Calculated properties

crystal, symmetry, case, theory, result, experiment
CrB-type CaSi, -, -, DFT (PBEsol), heat of formation -0.59 eV per atom, "formation enthalpy = -99.2 kJ/mol (give or take 0.023, at 298 K, from vapour pressures by Knudsen effusion)"
Al₃Cu₂, No. 164, -, rVV10, volume 15.2 Å3/atom, -
AlScN₂, No. 115, -2.4% biaxial strain in the (001) plane, PET-MAD-S 1.6+D3(BJ) (machine-learned potential), wavenumber of the lowest-lying optical phonon at the Brillouin zone centre (negative if imaginary) 268.7 cm⁻¹, -
rocksalt TiC, -, +1.6% biaxial strain in the (110) plane, DFT (PBEsol), "electronic density of states near the Fermi level (within about 0.2 eV) 0.152 states/eV per atom; avg. Fermi velocity vF 5.509 10⁵ m/s; isotropically averaged Drude plasma energy 3.581 eV; bulk resistivity × MFP, directional mean 23.77 10⁻¹⁶ Ω m²; strain energy 8.673 meV per atom; ⟨σ∥⟩ (tension positive) 8.624 GPa", -